First-principles data

Q: What does MACE-MPA-0 (machine-learned potential) give for MgTlO₆Br (space group P312, #149) (cell parameters taken from MgTlO₆I) (remark: without LO-TO splitting)?
A: The highest-frequency Γ mode without LO–TO splitting is 509 cm⁻¹.

Q: What does DFT (PBEsol) give for beta′-MoO3 (space group P21/c) (remark: without LO-TO splitting)?
A: The highest-frequency Γ mode without LO–TO splitting is 1017 cm⁻¹.
Experiment gives MoO3 (Pnma) a highest zone-centre phonon of 1004 cm⁻¹ (298 K, b_u Mo-O stretch, infrared).

Q: What does vdW-DF2 give for Mg2Al2Te4Se (space group P-3m1) (+1% uniaxial strain along [1-100]) (remark: without LO-TO splitting)?
A: The highest-frequency Γ mode without LO–TO splitting is 367 cm⁻¹.

Task: estimate the r2SCAN meta-GGA result for ramsdellite-type TiO₂ (external pressure of 20 GPa) (remark: without LO-TO splitting).
Answer: highest-frequency Γ mode without LO–TO splitting 858 cm⁻¹
As measured, TiO2 (rutile, P42/mnm) at ambient pressure has a highest zone-centre phonon of 826 cm⁻¹ (Raman-active B2g mode).

Q: What does DFT (PBEsol) give for Mg₆CdZnS₈ (space group P4/mmm, #123) (remark: without LO-TO splitting)?
A: The highest-frequency Γ mode without LO–TO splitting is 311 cm⁻¹.

Task: estimate the DFT (PBEsol) result for PbGe3O8 (space group Cmmm) (remark: without LO-TO splitting).
Answer: highest-frequency Γ mode without LO–TO splitting 775 cm⁻¹

Q: What does DFT (PBEsol) give for VTiSiC₃ (space group P3m1, #156) (external pressure of 3 GPa) (remark: without LO-TO splitting)?
A: The highest-frequency Γ mode without LO–TO splitting is 797 cm⁻¹.

Task: estimate the HSE06 hybrid DFT result for Cd₅Se₃Te₂ (space group Imm2, #44) (under biaxial strain of +1.6% in the (010) plane, other dimensions fixed) (remark: without LO-TO splitting).
Answer: highest-frequency Γ mode without LO–TO splitting 181 cm⁻¹

Q: What does HSE06 hybrid DFT give for K₄Na₂AsP (space group P6̄m2, #187) (remark: without LO-TO splitting)?
A: The highest-frequency Γ mode without LO–TO splitting is 170 cm⁻¹.

Task: estimate the PET-OMAD-S (machine-learned potential) result for ScNiAl₂ (space group Cmcm, #63) (remark: without LO-TO splitting).
Answer: highest-frequency Γ mode without LO–TO splitting 365 cm⁻¹

Task: estimate the DFT (PBEsol) result for Zn₂HgTe₃ (space group I2₁2₁2₁, #24) (remark: without LO-TO splitting).
Answer: highest-frequency Γ mode without LO–TO splitting 190 cm⁻¹

Task: estimate the DFT (PBEsol) result for MgSiN2 (space group Cm) (remark: without LO-TO splitting).
Answer: highest-frequency Γ mode without LO–TO splitting 967 cm⁻¹
Experiment gives MgSiN2 (wurtzite-derived orthorhombic, Pna21) a highest zone-centre phonon of 1026 cm⁻¹ (powder, Raman).

Q: What does PET-OMat-S (machine-learned potential) give for Ni₇Al (space group I4/mmm, #139) (under biaxial strain of +1.5% in the (100) plane, other dimensions fixed) (remark: without LO-TO splitting)?
A: The highest-frequency Γ mode without LO–TO splitting is 315 cm⁻¹.

Q: What does DFT-LDA give for K2SnH6 (space group Fm-3m) (remark: without LO-TO splitting)?
A: The highest-frequency Γ mode without LO–TO splitting is 1532 cm⁻¹.

Task: estimate the HSE06+D3(BJ) result for Sc2OS2 (space group Cmc21) (remark: without LO-TO splitting).
Answer: highest-frequency Γ mode without LO–TO splitting 511 cm⁻¹

Q: What does MACE-MPA-0 (machine-learned potential) give for Pd₃SnSe₅ (space group R3, #146) (remark: without LO-TO splitting)?
A: The highest-frequency Γ mode without LO–TO splitting is 181 cm⁻¹.